Simulation summary

PET-OMat-S (machine-learned potential) gives CrPdO₂ (space group C2/m) (remark: doubtful) a volume of 11.9 Å³ per atom.
PBE gives SrPbGeO4 (space group P212121) (+2.25% biaxial strain in the (010) plane) a volume of 16.8 Å³ per atom.
PBEsol predicts that ZrVSiGe (space group Pmm2) has a volume of 16.0 Å³ per atom.
PBE gives ordered Hg₀.₅Zn₀.₅Te (space group R3m) a volume of 33.1 Å³ per atom.
PBE gives W₃Ta (space group R3̄m) a volume of 16.9 Å³ per atom.
CHGNet 0.3.0 (machine-learned potential) gives Mg₂Cd₂S₃Te (space group Pmmm) (pressure: 4 GPa) a volume of 20.7 Å³ per atom.
MACE-MPA-0 (machine-learned potential) gives ordered Mg₀.₂Zn₀.₈O (space group P6₃mc) a volume of 12.4 Å³ per atom.
PBE gives In₃PdAg₂Au₉ (space group P3m1) a volume of 21.0 Å³ per atom.
LDA predicts that CuBiSeO (space group P4/nmm) (pressure: 10 GPa) has a volume of 15.3 Å³ per atom.
PET-MAD-S 1.6 (machine-learned potential) gives C54-TiSi₂ (ε_biax = -0.8% in the (010) plane) a volume of 13.7 Å³ per atom. Measurements on unstrained TiSi2 (Fddd) find a volume of 14.14 Å³/atom (diffraction).
PBEsol predicts that ordered Mg₀.₅Zn₀.₅Te (space group P3m1) (ε_biax = -1.2% in the (0001) plane) has a volume of 30.0 Å³ per atom.
MACE-MPA-0+D3(BJ) (machine-learned potential) gives NbLiS₃ (space group R3c) a volume of 18.4 Å³ per atom.
PBEsol predicts that SnPbLa₂O₆ (space group P4/mmm) has a volume of 15.1 Å³ per atom.
PBE gives Ga3AlO6 (space group Cm) (+0.75% uniaxial strain along [001]) a volume of 10.7 Å³ per atom.
PET-MAD-S 1.6 (machine-learned potential) predicts that ordered Ga₀.₂₅In₀.₇₅N (space group Pm) (ε_biax = -1% in the (001) plane) has a volume of 14.3 Å³ per atom.
PET-OMat-S (machine-learned potential) predicts that MoSi (space group P213) has a volume of 14.5 Å³ per atom.